First-principles data

DFT-r2SCAN run on O4 Ta1 Y1 (space group Cmc21, #36), at 10 GPa finished: volume = 12 Å³ per atom [observed: O4 Ta1 Y1 (P2/c) at ambient pressure: volume 12.25 Å³/atom (diffraction)]
MACE-MPA-0 (machine-learned potential) run on Ag1 I2 In1 (space group I4/mcm, #140), +1% biaxial strain in the (110) plane finished: volume = 36 Å³ per atom